First-principles data

With r2SCAN+SOC, we obtain for CoW (Pm-3m) (remark: not the ground state) a density of states within about 0.2 eV of the Fermi level of 0.694 states/eV per atom, a largest spin moment on one atom of 1.796 μB and a largest orbital moment on one atom, in size of 0.106 μB.
With HSE06, we obtain for GaAlB3N5 (R3m) (at 5 GPa) a calculated smallest direct gap of 4.840 eV.
Calculations on lutetium copper oxide (LuCu2O4) (I4_1/a) with r2SCAN yield a net moment of 0.14 μB/atom.
Calculations on Se2SnTe3Zn4 (R3m) with PET-OMAD-S (machine-learned potential) (remark: without LO-TO splitting) yield a top optical phonon of 211 cm-1.
Calculations on CuHgNaSSe3Sn (P1) with PET-MAD-S 1.6 (machine-learned potential) yield a shear modulus (Hill average) of 13.63 GPa, a Young's modulus (Hill average) of 37.10 GPa, a highest zone-centre vibration of the computed cell of 310.1 cm⁻¹, an energy of mixing from Na2HgSnSSe3 and Cu2HgSnSSe3 in the Cm structure of 10.36 meV/atom, a Poisson's ratio (Hill average) of 0.361 and a longitudinal speed of sound in a polycrystal of 3.443 km/s.
With PBEsol, we obtain for ZrPtGe (P-62m) a bulk modulus of 184 GPa.
Calculations on Bi2S2Te (C2/m) with rev-vdW-DF2 yield an energy of formation of -0.35 eV/atom.
With PET-OMAD-S (machine-learned potential), we obtain for AlBN2 (Pmc2_1) a shear modulus (Hill average) of 164.7 GPa, a Young's modulus (Hill average) of 408.2 GPa, a Poisson's ratio (Hill average) of 0.239, a Vickers hardness (empirical estimate) of 24.87 GPa, a longitudinal speed of sound in a polycrystal of 11.90 km/s and a transverse speed of sound in a polycrystal of 6.964 km/s.
Calculations on η-AuSn4 (Ccce) (-0.8% [001] uniaxial strain) with PBEsol yield a density of states within about 0.2 eV of the Fermi level of 0.440 states/eV per atom, an energy relative to the unstrained cell of 0.368 meV/atom and a uniaxial stress, positive in tension of -0.505 GPa.
With PBEsol, we obtain for TiNiCuAl intermetallic (F-43m) (+0.5% equibiaxial strain in (001)) a density of states within about 0.2 eV of the Fermi level of 0.513 states/eV per atom, a mean Fermi velocity of 3.135 10⁵ m/s, an energy relative to the unstrained cell of 0.336 meV/atom and a mean in-plane stress, positive in tension of 0.814 GPa.
Calculations on Sc3Pd2Mg (P4/mmm) with vdW-DF3-opt1 yield a volume of 19.0 Å³/atom.
With LMBJ, we obtain for As2BaBi (C2/m) a hole mass (harmonic mean over directions) of 0.838 m_e.
Calculations on CaGe2Te3 (Immm) with LDA yield a volume of 26.9 Å³/atom.
As measured, Pd2B (Pnnm) has a volume of 12.47 Å³/atom (diffraction). With HSE06, we obtain for Pd2B (Pnnm) a volume of 12.6 Å³/atom.
Calculations on MgLaScCd intermetallic (F-43m) (uniaxially strained by +2% along [100], zero transverse strain) with HSE06 yield a calculated band gap of 0.00 eV.
Calculations on HfTe (I41md) with N12-SX yield a calculated band gap of 0.00 eV.
With SCAN, we obtain for τ-AlMn (P4/mmm) (-1.6% equibiaxial strain in (110)) a net moment of 1.31 μB/atom.
Calculations on TaNb6Pd intermetallic (Pm-3) with PBEsol+DMFT yield a largest lasting moment of a d shell in the paramagnet of 0.151 μB, a largest instantaneous moment of a d shell of 1.748 μB and a mass enhancement of the quasiparticles of 1.112.
Calculations on zinc-blende BeS (F-43m) (-3% biaxial strain in the (001) plane) with MS-PBEl yield an energy relative to the unstrained cell of 15.82 meV/atom and a mean in-plane stress, positive in tension of -5.946 GPa.
Calculations on HgIn2Se3Te (Cm) with PBEsol (remark: doubtful) yield a hole mass (harmonic mean over directions) of 0.156 m_e.
Calculations on barium platinum telluride (BaPtTe) (P-6m2) with PET-OMat-S (machine-learned potential) yield a shear modulus (Hill average) of 25.48 GPa, a Young's modulus (Hill average) of 66.09 GPa, an elastic constant C11 of 112.4 GPa, an elastic constant C12 of 61.13 GPa, an elastic constant C13 of 24.87 GPa and an elastic constant C33 of 70.39 GPa.
Calculations on Be3HgS3Se (R3m) with vdW-DF2 yield a volume of 18.9 Å³/atom.
Calculations on ordered Zn0.5Hg0.5O (C2/c) with SevenNet-0 (machine-learned potential) yield an energy of formation of -0.78 eV/atom.
With r2SCAN, we obtain for P2SSeTe2 (P-1) a transverse speed of sound in a polycrystal of 1.338 km/s and an elastic Debye temperature of 143.1 K.
With LDA, we obtain for Ag2MgS3SeSi (Cm) (remark: doubtful) a hole mass (harmonic mean over directions) of 0.856 m_e.
With SevenNet-0 (machine-learned potential), we obtain for CdO6TeTi (P312) a volume of 12.9 Å³/atom.
Calculations on AlBNP (Pmm2) (+2.4% [001] uniaxial strain) with PBEsol yield a volume of 11.2 Å³/atom.
With HSEsol, we obtain for calcium tin selenide (Ca3SnSe4) (P4/mmm) a calculated band gap of 0.59 eV.
With PET-OMAD-S (machine-learned potential), we obtain for Sr2AgMg (Amm2) a bulk modulus of 22 GPa.
With PBEsol, we obtain for Ga5P3As2 (I-4m2) an energy of formation of -0.36 eV/atom.
Calculations on cesium rubidium gold fluoride (CsRbAuF6) (Cm) (+1% equibiaxial strain in (010)) with PET-MAD-S 1.6 (machine-learned potential) yield a lowest optical phonon at the zone centre (negative if imaginary) of 62.41 cm⁻¹.
Calculations on B3NP2 (Imm2) with GFN1-xTB (tight binding) yield a volume of 9.7 Å³/atom.